Q: What does DFT (PBE) give for wurtzite indium(III) antimonide (P6<sub>3</sub>mc) (+3% biaxial strain in the (11-20) plane, other dimensions held) (remark: without LO-TO splitting)?
A: The highest phonon wavenumber at q = 0 (without LO–TO splitting) is 156 cm-1.
Experimentally, unstrained InSb (zincblende, F-43m) has a highest zone-centre phonon of 179.6 cm⁻¹ (300 K, polarized micro-Raman).

Q: What does PBEsol+D3(BJ) give for Na<sub>2</sub>HCl (R-3m) (+0.5% biaxial strain in the (10-10) plane) (remark: without LO-TO splitting)?
A: The highest phonon wavenumber at q = 0 (without LO–TO splitting) is 702 cm-1.

Task: estimate the DFT (PBEsol) result for Th<sub>2</sub>Au (I4/mcm) (remark: without LO-TO splitting).
Answer: highest phonon wavenumber at q = 0 (without LO–TO splitting) 128 cm-1

Q: What does PET-OMat-S (machine-learned potential) give for RhCu (P-6m2) (remark: without LO-TO splitting)?
A: The highest phonon wavenumber at q = 0 (without LO–TO splitting) is 246 cm-1.

Task: estimate the PET-OMat-S (machine-learned potential) result for ordered PdPtGe<sub>0.5</sub>Si<sub>0.5</sub> (P-6m2) (remark: without LO-TO splitting).
Answer: highest phonon wavenumber at q = 0 (without LO–TO splitting) 265 cm-1

Task: estimate the DFT (PBEsol) result for YIn<sub>2</sub>AlO<sub>6</sub> (R3) (remark: without LO-TO splitting).
Answer: highest phonon wavenumber at q = 0 (without LO–TO splitting) 638 cm-1

Task: estimate the bond-order (force field) result for Cd2ZnTe3 (Imm2) (remark: without LO-TO splitting).
Answer: highest phonon wavenumber at q = 0 (without LO–TO splitting) 233 cm-1

Q: What does MACE-MPA-0 (machine-learned potential) give for PbSi<sub>4</sub>C<sub>3</sub>Ge<sub>2</sub> (P3m1) (remark: without LO-TO splitting)?
A: The highest phonon wavenumber at q = 0 (without LO–TO splitting) is 796 cm-1.

Q: What does MACE-MPA-0+D3(BJ) (machine-learned potential) give for a two-dimensional crystal of Bi<sub>2</sub>Se<sub>2</sub>Te (-2% biaxial strain in its plane) (remark: without LO-TO splitting)?
A: The highest phonon wavenumber at q = 0 (without LO–TO splitting) is 203 cm-1.

Task: estimate the SevenNet-l3i5 (machine-learned potential) result for La<sub>2</sub>RuAlO<sub>6</sub> (P4/mmm) (remark: without LO-TO splitting).
Answer: highest phonon wavenumber at q = 0 (without LO–TO splitting) 731 cm-1

Task: estimate the MACE-MPA-0 (machine-learned potential) result for InLi<sub>7</sub>O<sub>4</sub> (C2/m) (remark: without LO-TO splitting).
Answer: highest phonon wavenumber at q = 0 (without LO–TO splitting) 808 cm-1

Task: estimate the PET-OMat-S (machine-learned potential) result for Cu<sub>3</sub>PS<sub>3</sub> (R3c) (remark: without LO-TO splitting).
Answer: highest phonon wavenumber at q = 0 (without LO–TO splitting) 415 cm-1

Task: estimate the MEAM (force field) result for CsCl-type iron monoaluminide (remark: without LO-TO splitting).
Answer: highest phonon wavenumber at q = 0 (without LO–TO splitting) 235 cm-1

Q: What does PET-OMat-S (machine-learned potential) give for CoRu<sub>2</sub>Cu (P-6m2) (remark: without LO-TO splitting)?
A: The highest phonon wavenumber at q = 0 (without LO–TO splitting) is 280 cm-1.

Q: What does PET-OMat-S (machine-learned potential) give for CuPt-ordered In<sub>0.5</sub>Al<sub>0.5</sub>P (remark: without LO-TO splitting)?
A: The highest phonon wavenumber at q = 0 (without LO–TO splitting) is 409 cm-1.

Task: estimate the MACE-MPA-0 (machine-learned potential) result for Ba<sub>2</sub>ZrSnS<sub>6</sub> (P4/mmm) (remark: without LO-TO splitting).
Answer: highest phonon wavenumber at q = 0 (without LO–TO splitting) 338 cm-1

Task: estimate the Tersoff (force field) result for ZnO (zinc(II) oxide) (+0.75% uniaxial strain along [11-20]) (remark: without LO-TO splitting).
Answer: highest phonon wavenumber at q = 0 (without LO–TO splitting) 673 cm-1
As measured, ZnO (P63mc) has a highest zone-centre phonon of 552 cm⁻¹ (the silent B1 mode, at 10 K, by inelastic neutron scattering, on a single crystal).

Q: What does DFT (PBE) give for SnSe (tin monoselenide) (P6<sub>3</sub>/mmc) (remark: without LO-TO splitting)?
A: The highest phonon wavenumber at q = 0 (without LO–TO splitting) is 142 cm-1.

Task: estimate the PBE+D3 result for a two-dimensional crystal of GaSe (gallium(II) selenide) (+1% uniaxial strain along a shortest lattice vector) (remark: without LO-TO splitting).
Answer: highest phonon wavenumber at q = 0 (without LO–TO splitting) 303 cm-1

Task: estimate the PET-OMat-S (machine-learned potential) result for Mn<sub>3</sub>PtCo<sub>2</sub>Sb<sub>3</sub> (P3m1) (remark: without LO-TO splitting).
Answer: highest phonon wavenumber at q = 0 (without LO–TO splitting) 238 cm-1

Task: estimate the PET-OMat-S (machine-learned potential) result for AlBNP (P3m1) (+2% biaxial strain in the (0001) plane) (remark: without LO-TO splitting).
Answer: highest phonon wavenumber at q = 0 (without LO–TO splitting) 825 cm-1

Q: What does PET-MAD-S 1.6 (machine-learned potential) give for Ag<sub>2</sub>CuAl (I-4m2) (remark: without LO-TO splitting)?
A: The highest phonon wavenumber at q = 0 (without LO–TO splitting) is 229 cm-1.

Q: What does DFT (PBEsol) give for BaAl2ZrO6 (R32) (at 6 GPa) (remark: without LO-TO splitting)?
A: The highest phonon wavenumber at q = 0 (without LO–TO splitting) is 779 cm-1.

Task: estimate the GFN1-xTB (tight binding) result for In<sub>5</sub>ScN<sub>6</sub> (Cm) (remark: without LO-TO splitting).
Answer: highest phonon wavenumber at q = 0 (without LO–TO splitting) 611 cm-1